Experiment gives CaFe2HO9P2 (Pbam) a density of 3.615 g/cm³ (melonjosephite, X-ray cell). r2SCAN+U gives CaFe2HO9P2 (Pbam, No. 55) a shear modulus of elasticity of 51.4 GPa, an elastic modulus of 133 GPa, a Poisson's ratio of 0.30, a mass density of 3.59 g/cc, a bulk modulus of 108 GPa and an elastic anisotropy (universal index) of 0.27.
r2SCAN gives B2Mg2Ru5Si (P4/mbm, No. 127) a magnetic moment per atom of 0.00 μB/atom.
r2SCAN+rVV10 predicts that ClCs2I3Sn (Immm, No. 71) has a mean Bader charge on cesium atoms of 0.85 e, a mean Bader charge on tin atoms of 1.10 e, a mean Bader charge on iodine atoms of -0.68 e and a mean Bader charge on chlorine atoms of -0.75 e.
r2SCAN gives Al3Ba2SnZn4 (P-4m2, No. 115) a mean Bader charge on barium atoms of 1.18 e, a mean Bader charge on zinc atoms of -0.70 e, a mean Bader charge on aluminum atoms of 0.31 e and a mean Bader charge on tin atoms of -0.49 e.
r2SCAN predicts that NbNiCu (Imm2) has a bulk resistivity times mean free path along the axis where the product is largest of 17.1 ×10⁻¹⁶ Ω m².
HSE06 predicts that SrEuAuBi (F-43m) has a theoretical E_gap of 0.33 eV.
In the lab, S2Sn (P63mc) shows a band gap of 2.22 eV (4-layer polytype, optical absorption). GW (G₀W₀@r2SCAN) predicts that 4H-S2Sn (P63mc, No. 186) has a theoretical E_gap of 2.39 eV.
r2SCAN predicts that Zr2TiNiPd3As4 (Pm) has a Drude plasma frequency of 0.83 eV, a Fermi-surface rms average of vF of 2.08 ×10⁵ m/s, a ρ0 × λ of 159 ×10⁻¹⁶ Ω m², a lowest free-carrier plasma energy of 0.61 eV, an ωp,max of 0.97 eV and a ρλ product along the best axis of 114 ×10⁻¹⁶ Ω m².